DFT results

We ran DFT (r2SCAN) on monoclinic Sr6SSe3Te2 (C2/m) (on the lattice of Ba6SSe3Te2) and found that its calculated energy band gap is 2.61 eV. When trigonal MgY2S3 (P-3m1) is calculated with TM, the calculated energy band gap is 0.00 eV. We ran DFT (r2SCAN) on purple plague (AuAl2) (Fm-3m) (-2% biaxial strain in the (111) plane) and found that its calculated energy band gap is 0.00 eV. Experiment gives unstrained AuAl2 (Fm-3m) a band gap of 0 eV (a metal, no gap). We ran rev-vdW-DF2 on MnPdPtO6 (P-31c) (spins alternating (0001) planes) and found that its calculated energy band gap is 1.00 eV. We ran B1WC on scheelite-type LuVO4 (I41/a) (-3.6% biaxial strain in the (110) plane) and found that its calculated energy band gap is 3.72 eV. Measurements on unstrained LuVO4 (I41/amd) find a band gap of 3.87 eV (luminescence excitation spectra). We ran SOGGA11 on tetragonal Mg3BN3 (magnesium boron nitride) (P4/mmm) (-0.75% biaxial strain in the (100) plane) and found that its calculated energy band gap is 0.00 eV. We ran DFT (PBEsol) on CdVF6 (Fm-3m) (spins alternating (001) planes) and found that its calculated energy band gap is 0.00 eV. When monoclinic H4CuO2F2 (C2/m) is calculated with MS-PBEl, the calculated energy band gap is 1.48 eV. We ran hybrid DFT (HSE06) on Zr2PtNiSi2 (R3m) and found that its calculated energy band gap is 1.26 eV. We ran hybrid DFT (HSE06) on monoclinic Sc2Mg3Ge (Pm) and found that its calculated energy band gap is 0.00 eV. When tetragonal Ga5AsSb4 (I-4) (+0.75% biaxial strain in the (110) plane) is calculated with DFT (r2SCAN), the calculated energy band gap is 0.32 eV. As measured, unstrained GaAs0.2Sb0.8 (alloy, F-43m) has a band gap of 0.68 eV (polycrystal, 300 K, optical). When orthorhombic Ta3W2Nb3 (Imm2) (at 4 GPa) is calculated with DFT-LDA, the calculated energy band gap is 0.00 eV.